| Compound | Symmetry | Case | Functional | Remark | Net moment [μB/atom] | measured |
|---|---|---|---|---|---|---|
| Sr2MnFeO6 | P4/mmm | - | r2SCAN+rVV10 | - | 0.7 | - |
| layered perovskite K2NiF4 | - | - | r²SCAN | - | 0.0 | - |
| TaVTe8 | P422 | - | SCAN | - | 0.1 | - |
| Mn2OS | P2_1/m | -1.6% biaxial strain in the (100) plane | GGA-PBE | - | 0.0 | - |
| wüstite (FeO) | - | +1.6% biaxial strain in the (111) plane | GGA-PBEsol | - | 2.0 | - |
| GdRu2Ge2 | I4/mmm | - | LDA+SOC | - | 1.4 | saturation moment per atom 1.4 μB (in a saturating field, 2 K, vibrating-sample magnetometry) |
| Co5Pd3 | Pm | +1% biaxial strain in the (100) plane | r²SCAN | - | 1.3 | - |
| L12 Fe3Pt | Pm-3m | - | DFT-LDA | - | 1.9 | saturation moment per atom 2.24 μB (Cu3Au type, 0 K, ordered state) |
| CoAg | R-3m | at 12 GPa | GGA-PBE | - | 0.8 | - |
| LaMn2Ge2 | I4/mmm | -4.5% biaxial strain in the (001) plane | GGA-PBEsol | - | 0.8 | unstrained LaMn2Ge2 (I4/mmm): saturation moment per atom 0.62 μB (single crystal, 0 K, magnetization) |
| Mn3ZnN | Pm-3m | -3% biaxial strain in the (001) plane | r²SCAN | - | 1.3 | - |
| IrCo2NiPt4 | P4/mmm | - | DFT-LDA | - | 0.5 | - |
| FeCoF4 | Cmmm | - | r²SCAN | - | 0.2 | - |
| double perovskite Ba2MnMoO6 | - | - | WC | - | 0.5 | - |
| La2Co3 | Cmce | - | GGA-PBE | - | 0.4 | - |
| FeCo7 | P4/mmm | - | GGA-PBEsol | - | 1.8 | - |
| FePtNi6 | P4/mmm | +0.5% biaxial strain in the (110) plane | GGA-PBEsol | - | 0.9 | - |
| LuMnO3 | P63cm | - | r²SCAN | - | 0.0 | - |
| LiCr2Te2O10 | C2/m | - | r²SCAN | - | 0.3 | - |
| Ti3CoSi4 | Pmmm | at 16 GPa | r²SCAN | - | 0.2 | - |
| γ-Fe2SiO4 | Fd-3m | -3% biaxial strain in the (001) plane | GGA-PBE | - | 1.1 | - |
| NaCrF4 | P21/c | - | PBE+U | - | 0.0 | - |
| ZnCo2Ge | Fm-3m | on the lattice of FeCo2Ge | GGA-PBE | - | 0.0 | - |
| CaRuO2S | P4/mmm | - | GGA-PBEsol | doubtful | 0.1 | - |